DFT results

Cu2CdSnSeS3 (#8) by HSE06 => calculated E_g 1.08 eV
BaAg2Al (#166), with the lattice vectors of BaCu2Al by r²SCAN => average distance from each atom to its closest neighbor 2.759 Å, average nearest-neighbor distance at the 6-coordinate Ag site 2.673 Å
ZnPtSn (F-43m) by PBEsol => calculated E_g 0.00 eV
TlInZnSiTe4 (#23), uniaxial strain ε = +0.5% along [100] by HISS => V/N 30.8 Å^3/atom
Ca2GeAl (Cmcm) by HSE06 (remark: without LO-TO splitting) => highest-frequency Γ mode without LO–TO splitting 322 1/cm
RbKAs2F8 (C2) by HSE06 => calculated E_g 6.22 eV
ZrBiSe (#71), with the lattice vectors of ZrSbSe by LDA => softest optical mode frequency at q = 0 (negative if unstable) 53.46 1/cm
wurtzite BAs (P63mc), -1.5% uniaxial strain along [0001] by r²SCAN => V/N 13.5 Å^3/atom; vs measured: unstrained BAs (F-43m): volume = 13.63 Å³/atom (diffraction)
La2SbTe (#160) by PBEsol => DOS near E_F (about ±0.2 eV) 0.712 states/eV per atom, mean Fermi velocity ⟨v_F⟩ 3.056 10⁵ m/s, VRH shear modulus G 26.98 GPa, E_Hill 69.88 GPa, elastic stiffness constant C11 78.70 GPa, elastic stiffness constant C12 37.80 GPa
ordered Co2NiAl1.5In1.5 (#139) by r²SCAN => mass density 8.040 g/cc, average distance from each atom to its closest neighbor 2.574 Å, lattice parameter a 4.254 Å, c 17.77 Å, average bond length from Al to its 8 closest atoms 2.592 Å, average bond length from In to its 8 closest atoms 2.592 Å
Be2TeO (Cm) by LDA => V/N 15.8 Å^3/atom
LuIn2S4 (#74) by HSE06 => V/N 24.7 Å^3/atom
VRuRhPt (#47) by PET-OMat-S (machine-learned potential) => bulk elastic modulus 255 GPa
ordered Cs0.5Rb0.5HgBi (#99) by MACE-MPA-0 (machine-learned potential) => ΔH_f -0.27 eV/atom
ScHf4Ti (#38) by HSE06 => DOS near E_F (about ±0.4 eV) 0.559 states/eV per atom, VRH shear modulus G 65.40 GPa, E_Hill 161.3 GPa, highest phonon frequency at q = 0 for the cell used in the calculation 237.1 1/cm, formation energy referenced to the P-62m phases of ScTi5 and ScHf5 20.99 meV per atom, ν (Hill average) 0.233
In3Te (#166) by r²SCAN => product of resistivity and electron mean free path along the c direction 13.36 10⁻¹⁶ Ω m²
HgMn3SeTe3 (#156) by PBEsol+SOC (remark: not the ground state) => DOS near E_F (about ±0.2 eV) 0.285 states/eV per atom, largest single-site spin moment (m_max) 4.394 μ_B, largest absolute orbital contribution to an atom's magnetic moment 0.025 μ_B
Hf2TiV6Mn3 (#71) by AM05 (remark: doubtful: it includes the strain energy of another functional's geometry) => formation energy referenced to the Immm phases of TiV2Mn and HfV2Mn 3.696 meV per atom
Mg2TiSn (#123) by HSE06 => bulk elastic modulus 74 GPa
BaAgAu2Zn (#119) by r²SCAN => V/N 23.7 Å^3/atom
B2CS (#122) by PBEsol => conduction-band effective mass 0.36 m_0
TiGeO4 (#65), uniaxial strain ε = -0.75% along [001] by PET-MAD-S 1.6 (machine-learned potential) => strain energy 0.760 meV per atom, σ_uniaxial (tensile > 0) -3.239 GPa
Ca4NAsTe (Cmcm) by PBEsol => softest optical mode frequency at q = 0 (negative if unstable) 48.59 1/cm
Cu2FeSiSe4 (Fmm2) by M06-SX => net magnetization 0.00 μB per atom
NaYO2 (#194), uniaxial strain ε = +2% along [11-20] by PET-OMat-S (machine-learned potential) => V/N 14.5 Å^3/atom; vs measured: unstrained NaYO2 (C2/c): volume = 13.62 Å³/atom (diffraction)
ScInN2 (P4mm) by r²SCAN => softest optical mode frequency at q = 0 (negative if unstable) 87.39 1/cm, average κ_L at 300 K 12.55 W m⁻¹ K⁻¹, lattice contribution to the thermal conductivity normal to the c axis at 300 K 14.41 W m⁻¹ K⁻¹, lattice contribution to the c-axis thermal conductivity at 300 K 8.837 W m⁻¹ K⁻¹, κ_l,avg (300 K, no isotope scattering) 12.56 W m⁻¹ K⁻¹
Al6P2AsSb3 (#156) by r²SCAN => softest optical mode frequency at q = 0 (negative if unstable) 38.15 1/cm
Sc4In3N7 (#160) by PET-OMat-S+D3(BJ) (machine-learned potential) => ΔH_f -1.15 eV/atom
Sr2Se3S3 (P1) by r2SCAN+D3(BJ)-ATM => m_h* (harmonic average over directions) 0.802 m_0
Co3NiSi8 (Pm-3m) by HISS => calculated E_g 0.00 eV
LiLaPtSn (F-43m) by AM05 => m_h* (harmonic average over directions) 0.259 m_0
LaMg (#74) by PBEsol => V/N 29.2 Å^3/atom; vs measured: LaMg (Pm-3m): volume = 31.05 Å³/atom (diffraction)